First-principles data

crystal  symmetry  method  remark  average volume per atom [Å3/atom]  experiment
monoclinic Li₄Hf₂MoWO₁₂  C2, no. 5  MACE-MPA-0 (machine-learned potential)  -  12.8  -
cubic germanium monotelluride  -  SevenNet-l3i5 (machine-learned potential)  -  27.2  volume = 26.81 Å³/atom (diffraction)
monoclinic TaNbW₂Te₈  Pm, no. 6  PET-OMat-S (machine-learned potential)  doubtful: it relaxed to a cell whose proportions differ from the given one's by over 8%  27.5  -
rhombohedral GST124  R3m, no. 160  rev-vdW-DF2  -  31.2  -
monoclinic Nb₂Sn₂S₅Se₃  Cm, no. 8  rev-vdW-DF2  -  23.4  -
alpha-gallium  -  PBE  -  20.5  volume = 19.47 Å³/atom (diffraction)
In2NAs  P-4m2  PBEsol  -  21.1  -
In2GaAlSb4  I-42m  LDA  -  30.8  -
KCuBi2O6  R32  PBE  -  14.4  -
orthorhombic TiVWNbO₈  Pmmm, no. 47  SevenNet-l3i5 (machine-learned potential)  doubtful: it relaxed to a cell whose proportions differ from the given one's by over 8%  11.6  -
monoclinic Pd₃PtGe₂Si₂  Pm, no. 6  PET-MAD-S 1.6 (machine-learned potential)  -  15.6  -
tetragonal Y₂Sc₂InN₅  I4/mmm, no. 139  PBE  -  13.2  -